rev-vdW-DF2 predicts that low quartz (SiO2) (under biaxial strain of -2% in the (0001) plane) has a volume of 11.9 Å³/atom. In experiments on unstrained SiO2 (P3221), the volume is 12.55 Å³/atom (diffraction).